monoclinic ordered Sn0.4Si0.1Ge0.5 (Cm, #8) by r²SCAN+SOC → average volume per atom 27.1 Å³/atom
InBiO4 (P2/c), +3% biaxial strain in the (001) plane by LDA → average volume per atom 13.3 Å³/atom
SrPbO3 (R-3) by HISS+SOC → average volume per atom 15.4 Å³/atom; vs lab value: SrPbO3 (Pnma): volume 14.54 Å³/atom (diffraction)
monoclinic K2Li2PtO4 (C2/m, #12), uniaxial strain ∥ [001]: -0.5% by HSE → average volume per atom 12.0 Å³/atom
monoclinic In4N3Sb (Pm, #6) by PET-OMat-S (machine-learned potential) → average volume per atom 20.0 Å³/atom
indium phosphide by r²SCAN → average volume per atom 25.7 Å³/atom; vs lab value: volume 25.41 Å³/atom (diffraction)
rhombohedral Hf2Mn3Ga (R-3m, #166), under biaxial strain of +1% in the (0001) plane by r²SCAN → average volume per atom 14.5 Å³/atom
Rh2Cu3 (I4/mmm) by HSE (remark: doubtful) → average volume per atom 12.9 Å³/atom
cubic Co2AlSi (Fm-3m, #225), under biaxial strain of -0.8% in the (110) plane by GGA-PBEsol → average volume per atom 10.6 Å³/atom
tetragonal Sc4NiIr3 (I4/mmm, #139) by r²SCAN → average volume per atom 16.4 Å³/atom
orthorhombic ordered Sc0.625In0.375N (Pmmm, #47) by PET-OMAD-S (machine-learned potential) → average volume per atom 11.7 Å³/atom
CsKPtH2 (R3m) by GGA-PBEsol → average volume per atom 27.3 Å³/atom
monoclinic ordered MgScMo0.5W0.5O4 (C2/m, #12) by r²SCAN+D3(BJ) (remark: not the ground state; doubtful: the cells may be in different spin or electronic states, so their differences needn't come from the stated change) → average volume per atom 11.5 Å³/atom
trigonal CsHgInCl6 (P312, #149) by PET-MAD-S 1.6 (machine-learned potential) → average volume per atom 34.4 Å³/atom
tetragonal manganese(II) sulfide (I-4m2, #119) by LDA → average volume per atom 18.6 Å³/atom; vs lab value: MnS (F-43m): volume 21.95 Å³/atom (diffraction)
monoclinic PbCdSn2Se4 (P2/m, #10), uniaxial strain ∥ [100]: -0.75% by r²SCAN → average volume per atom 26.7 Å³/atom
Nb7V (I4/mmm) by GFN1-xTB (tight binding) → average volume per atom 17.7 Å³/atom
B1 yttrium monoselenide by N12 → average volume per atom 22.9 Å³/atom; vs lab value: volume 23.76 Å³/atom (diffraction)
cubic HfRhNiSn (F-43m, #216) by LDA → average volume per atom 15.5 Å³/atom
monoclinic ordered Ba0.5Ca0.5Mg2SbBi (Cm, #8) by GGA-PBEsol → average volume per atom 30.7 Å³/atom
cubic Cs2NaZnF6 (Fm-3m, #225), pressure: 16 GPa by vdW-DF-C09 → average volume per atom 13.2 Å³/atom
monoclinic CsKLi2ZrSe4 (P2, #3) by GGA-PBEsol → average volume per atom 29.6 Å³/atom
tetragonal ordered LaW2Si0.5Ge1.5C (I4mm, #107) by GGA-PBEsol → average volume per atom 16.5 Å³/atom
orthorhombic YNi4Ge (Cmmm, #65) by LDA → average volume per atom 13.0 Å³/atom
BaSrMgB2S6 (Cm), +1% biaxial strain in the (100) plane by r²SCAN → average volume per atom 22.2 Å³/atom
tetragonal RuPt2Zn (I-4m2, #119) by rev-vdW-DF2 → average volume per atom 14.5 Å³/atom
AlAsO4 (Cmmm) by LAK → average volume per atom 9.1 Å³/atom; vs lab value: AlAsO4 (P3121): volume 13.68 Å³/atom (diffraction)
orthorhombic silver hexathiohypodiphosphate (Imm2, #44) by optB88-vdW → average volume per atom 21.8 Å³/atom; vs lab value: Ag2PS3 (P212121): volume 20.21 Å³/atom (diffraction)
tetragonal Cr3S2 (I4/mmm, #139) by r²SCAN+D3(BJ) → average volume per atom 13.5 Å³/atom
orthorhombic CoNiFe (Imm2, #44) by HSE → average volume per atom 11.9 Å³/atom
monoclinic Cu2ZrSe3 (C2/m, #12) by r²SCAN → average volume per atom 21.2 Å³/atom
rhombohedral Ba3PtAu2Sb3 (R32, #155) by PET-OMat-S (machine-learned potential) → average volume per atom 31.5 Å³/atom